With DFT (r2SCAN), we obtain for Pd1 Te4 (Pmna, No. 53) a volume of 29.1 Å³ per atom.
With r²SCAN+rVV10, we obtain for Ag8 Cr1 Hg7 Sb8 Se16 (P1, No. 1) a volume of 26.4 Å³ per atom.
Calculations on La4Bi3Se (P2/c) with r²SCAN+rVV10 yield a volume of 34.3 Å³ per atom.
With DFT (r2SCAN), we obtain for Si1 Ta1 W1 (Pnma, No. 62) a volume of 15.4 Å³ per atom.
Calculations on Ge2 Hf1 Te4 (R3̄m, No. 166) with r²SCAN+rVV10 yield a volume of 29.3 Å³ per atom.
Calculations on alpha-PbO (P4/nmm) with optB86b-vdW yield a volume of 20.3 Å³ per atom. Experiment gives it a volume of 19.83 Å³/atom (295 K, diffraction).
Calculations on Ir6 O36 Sc17 V1 (P1, No. 1) with DFT (r2SCAN) yield a volume of 11.7 Å³ per atom.
With DFT (r2SCAN), we obtain for Na2 O6 Ti1 U1 (R3, No. 146) a volume of 13.4 Å³ per atom.
Calculations on Au2 La4 O1 (Cmce, No. 64) with r²SCAN+rVV10 yield a volume of 26.8 Å³ per atom.
With HSE06+D3, we obtain for CdGaSbS (Pca21) a volume of 25.9 Å³ per atom.
Calculations on As1 P3 Sn2 Zn2 (C2, No. 5) with hybrid DFT (HSE06) yield a volume of 23.4 Å³ per atom.
Calculations on Gd1 Mn3 O12 V4 (Im3̄, No. 204) with r²SCAN+U yield a volume of 10.3 Å³ per atom.
Calculations on 1T-TiS₂ (spin polarisation off) with rev-vdW-DF2 yield a volume of 18.8 Å³ per atom. Measurements on TiS2 (P-3m1) find a volume of 19.14 Å³/atom (diffraction).
With hybrid DFT (HSE06), we obtain for Ag1 Ir1 O8 S2 (C2/m, No. 12) a volume of 13.1 Å³ per atom.
With r²SCAN+rVV10, we obtain for Be1 O3 Zn2 (Imm2, No. 44) a volume of 9.8 Å³ per atom.
With vdW-DF-cx, we obtain for YBiTe3 (R3m) a volume of 33.4 Å³ per atom.
Calculations on tetragonal beta-Bi₂O₃ with HSEsol yield a volume of 16.6 Å³ per atom. Experiment gives it a volume of 16.88 Å³/atom (diffraction).
Calculations on TaS5 (P21/m) with r²SCAN+rVV10 yield a volume of 21.4 Å³ per atom.
With DFT (r2SCAN), we obtain for Sc2V4O9 (P-3c1) a volume of 10.6 Å³ per atom.
Calculations on Br4 Nb1 Rb1 S1 (C2, No. 5) with DFT (r2SCAN) yield a volume of 32.9 Å³ per atom.
Calculations on Co1 O6 Sr2 Te1 (P2₁/c, No. 14) with r²SCAN+U yield a volume of 12.6 Å³ per atom.
Calculations on Sr8Cu16O15Se (Fmm2) with hybrid DFT (HSE06) yield a volume of 15.4 Å³ per atom.
With DFT (r2SCAN), we obtain for Ga1 La1 Ni1 (P2₁/c, No. 14) a volume of 20.8 Å³ per atom. Experimentally, Ga1 La1 Ni1 (P21/c) has a volume of 20.64 Å³/atom (diffraction).
With r²SCANh, we obtain for B2 H3 O14 Sb1 Zn8 (P1, No. 1) (spin polarisation off) a volume of 12.2 Å³ per atom.